Formula	Space group	System	Functional	Remark	Result	measured
TaW$_2$	No. 194	-	vdW-DF3-opt1	-	density of electronic states g(E) within roughly 0.4 eV on either side of the Fermi level 0.862 states/eV per atom	-
PbSn$_4$HgSe$_6$	No. 10	-	optB88-vdW	-	volume 28.3 Å3/atom	-
Li$_3$VSSe$_3$	No. 160	-	r2SCAN	-	c$_{33}$ 15.81 GPa; c$_{44}$ 9.70 GPa; Poisson's ratio (Hill) 0.291; polycrystalline longitudinal sound velocity 2.704 km/s; polycrystalline shear wave velocity 1.468 km/s; θ$_D$ from elastic constants 159.3 K	-
ordered Zr$_2$Te$_{2.5}$S$_{0.5}$	No. 12	+3% (010) biaxial strain	HSE06	-	density of electronic states g(E) within roughly 0.2 eV on either side of the Fermi level 0.235 states/eV per atom	-
Sc$_2$Se$_2$Te	No. 71	-0.5% (001) biaxial strain	r2SCAN	-	CBM effective mass 0.59 m_e	-
NaFeP	P4/nmm	at 1.5 GPa	OFR2	-	calculated E$_g$ 0.00 eV	-
FeCoB$_2$	No. 11	P21/m-type order, 40% pairs of dissimilar atoms	r2SCAN	doubtful: it includes the strain energy of another functional's geometry	ΔE relative to the Amm2 configuration 13.96 meV per atom	-
Xe	No. 194	under 8 GPa pressure	rVV10	-	volume 36.8 Å3/atom	-
antiperovskite Sr$_3$GeO	No. 62	-0.75% (001) biaxial strain	sX-LDA	-	calculated E$_g$ 0.41 eV	-
ZrHfSnSe$_6$	No. 156	-	rev-vdW-DF2	-	volume 25.5 Å3/atom	-
C$_4$H$_{10}$N$_4$O$_2$	No. 14	under +1.8% shear between [010] and [001]	r2SCAN+D3(BJ)	-	E$_{strained}$ − E$_{unstrained}$ 0.053 meV per atom; shearing stress 0.181 GPa	-
Sr$_2$CaMgCl$_8$	No. 65	+1% (100) biaxial strain	HSE06	-	longest Cl bond length in the first coordination shell 2.950 angstrom; (100) out-of-plane strain -0.554 %	-
ordered PbSe$_{0.5}$S$_{1.5}$	No. 28	-	HSE06	-	calculated E$_g$ 0.51 eV	-
Pt4Co4Ga	I4/mmm	-	SevenNet-0 (machine-learned potential)	-	formation energy per atom -0.14 eV atom⁻¹	-
Sb$_2$S$_3$	No. 167	under 0.5 GPa pressure	r2SCAN	-	strong optical absorption onset E$_{onset}$ at 10 μm⁻¹ 1.887 eV; reflectivity at 589 nm 39.51 %; 589 nm refractive index 4.269; imaginary refractive index (589 nm) 0.682; 193 nm refractive index 1.148; imaginary refractive index (193 nm) 1.641	Sb2S3 (amorphous) at ambient pressure: refractive index = 3.148 (at 633 nm, ellipsometry)
Rb$_2$CsNbO$_4$	No. 121	under +4.5% shear between [001] and [100]	r2SCAN	-	calculated E$_g$ (direct) 4.032 eV	-
POCl$_3$	No. 31	under 3 GPa pressure	r2SCAN+D3(BJ)	-	calculated E$_g$ 5.14 eV	-
SbGaO$_2$Se	No. 99	+1.5% (001) biaxial strain	r2SCAN0	-	calculated E$_g$ 2.23 eV	-
MnZnSc$_4$Se$_8$	No. 216	-	r2SCAN	-	hole conductivity effective mass (directional harmonic mean) 0.348 m_e; largest single-site spin moment (m$_{max}$) 4.379 μB	-
Bi$_2$SbGaSe$_6$	No. 160	-	HISS+SOC	-	calculated E$_g$ 0.31 eV	-
CrMoPt$_2$Ni$_{12}$	No. 65	under +4.5% shear between [001] and [010]	PBEsol	-	mean nearest-neighbour (NN) spacing 2.456 angstrom; shortest center-to-vertex distance in the Cr coordination polyhedron 2.480 angstrom; longest Cr bond length in the first coordination shell 2.564 angstrom	-
C$_4$H$_6$N$_2$O$_4$	No. 2	under 2 GPa pressure	rVV10	-	volume 8.1 Å3/atom	C4H6N2O4 (P-1) at ambient pressure: volume = 9.08 Å³/atom (150 K, diffraction)
Co$_5$PdNi$_2$	No. 160	-	EAM (force field)	-	K$_0$ 174 GPa	-
α-MnSO$_4$	-	under +4.5% shear between [010] and [100]	LDA+U	-	largest single-site spin moment (m$_{max}$) 4.645 μB	unstrained MnSO4 (Cmcm): ordered moment = 4.8 μB (for Mn, 4.2 K, neutron powder diffraction)
Zr2CoPtCu2In2	P-4m2	on the lattice of Zr2CoPtCu2Al2	PBEsol+SOC	-	density of electronic states g(E) within roughly 0.2 eV on either side of the Fermi level 0.648 states/eV per atom	-
MnFe2SiGe	P2/m	-	HSE06	doubtful: it includes the strain energy of another functional's geometry	formation energy per atom 0.01 eV atom⁻¹	-
ordered Hf$_{0.5}$Ti$_{0.5}$Rh$_3$	No. 123	under biaxial strain of +2.4% in the (001) plane, other dimensions fixed	PET-MAD-S 1.6 (machine-learned potential)	-	E$_{strained}$ − E$_{unstrained}$ 24.82 meV per atom; mean in-plane stress σ$_∥$ (positive = tensile) 10.93 GPa	-
BeHgPbSe4	Aem2	-	r2SCAN	-	density ρ 6.376 g/cc; mean nearest-neighbour (NN) spacing 2.348 angstrom; length of lattice vector a 8.418 angstrom; cell parameter along the b axis 8.465 angstrom; lattice constant c 10.71 angstrom	-
C$_{14}$H$_{18}$Ag$_2$Cl$_4$P$_2$	No. 12	-	rVV10	-	volume 12.1 Å3/atom	-
delafossite ScCuO$_2$	No. 166	+3% (0001) biaxial strain	CHGNet 0.3.0 (machine-learned potential)	-	volume 13.6 Å3/atom	unstrained ScCuO2 (R-3m): volume = 12.75 Å³/atom (diffraction)
Ir$_4$Ru$_5$	No. 139	-	r2SCAN	-	volume 13.9 Å3/atom	-
YbLa2O4I	P4/mmm	-	SCAN	doubtful: it includes the strain energy of another functional's geometry	formation energy per atom -3.15 eV atom⁻¹	-